Calculated properties

BaZr2Se4 (P21/m) by r²SCAN+rVV10 => net moment 0.00 μB per atom
TiMoTc$_2$ (Fm-3m) by r2SCAN meta-GGA => width of the hyperbolic range of photon energy 0.00 eV, chroma C* 3, lightness L* 82, redness a* 3, yellowness b* -1, least plasma energy over polarisations 4.18 eV
wurtzite InSb by HSE06+D3 => static permittivity 13.8 [measured: InSb (zincblende, F-43m): static permittivity 17.7 (298 K)]
GaSCl (Pmn2$_1$) by vdW-DF3-opt2 => net moment 0.00 μB per atom
SrLuOsH7 (P3m1) by r2SCAN meta-GGA => volume 11.1 Å³ per atom
ZnICl (Pna2$_1$) by DD-r²SCANH with spin-orbit coupling => excess of the least direct gap over the band gap by DD-r2SCANH 0.00 eV
NiSiSe (Pca2$_1$) by r2SCAN meta-GGA (remark: without LO-TO splitting) => top optical phonon 379 cm⁻¹
NbBr2F (C2/m) by r²SCAN+rVV10 => energy of formation -1.75 eV per atom
HfTiSi$_2$ (Amm2) by r2SCAN meta-GGA => volume 15.9 Å³ per atom
Nb5B3C (Amm2) by r2SCAN meta-GGA => net moment 0.00 μB per atom
LuAlF$_6$ (P2$_1$/c) by r2SCAN meta-GGA (remark: without LO-TO splitting) => top optical phonon 656 cm⁻¹
Pd$_5$AlI$_2$ (I4/mmm) by rev-vdW-DF2 => energy of formation -0.41 eV per atom
CuScO2 (R-3m) by HSE06 hybrid DFT => volume 10.9 Å³ per atom [measured: volume 12.75 Å³/atom (diffraction)]
Y2S3 (R-3c) by PET-OMAD => rise of pressure for each kelvin at fixed volume and 300 K by a learned potential 2.03 MPa/K
Pa2O2N (P-3m1) by r2SCAN meta-GGA => energy of formation -2.85 eV per atom
Ra$_2$SnO$_4$ (I4/mmm) by r2SCAN meta-GGA => density-of-states mass of the electrons 0.32 mₑ, electron mass in the lightest direction 0.32 mₑ, electron mass in the heaviest direction 0.33 mₑ, electrons' distance to the next band at their edge 1.66 eV, density-of-states mass of the holes 4.18 mₑ, hole mass in the lightest direction 1.25 mₑ
Li$_2$MgSn$_2$ (I4/mmm) by DFT (PBE) => volume 20.9 Å³ per atom
GaAl$_2$Se$_3$Br$_2$ (P-3m1) by r²SCAN+D4 => net moment 0.00 μB per atom
hexagonal Lu(OH)$_3$ by r2SCAN meta-GGA => volume 8.2 Å³ per atom
ScInBr6 (R3) by an optimally tuned hybrid (PBE-based, with a spin-orbit correction) => theoretical excess of the least direct gap over the band gap, by the optimally tuned hybrid 0.00 eV
SrPt$_3$Be$_2$ (P6/mmm) by DFT (PBEsol) => energy of formation -0.82 eV per atom
Ra2LaTaO6 (R-3) by a calculation of effective masses (r²SCAN on HSE06's structure, without spin-orbit coupling) => mean hole mass 3.16 mₑ, density-of-states mass of the electrons 2.51 mₑ, electron mass in the lightest direction 0.72 mₑ, electron mass in the heaviest direction 0.72 mₑ, electrons' distance to the next band at their edge 1.62 eV, density-of-states mass of the holes 12.00 mₑ
CaYPd$_2$ (Fm-3m) by anisotropic Eliashberg theory in PBEsol => superconducting temperature by anisotropic Eliashberg theory 0.0 K
HfZr$_2$Ti (P-6m2) by DFT (PBE) => theoretical band gap 0.00 eV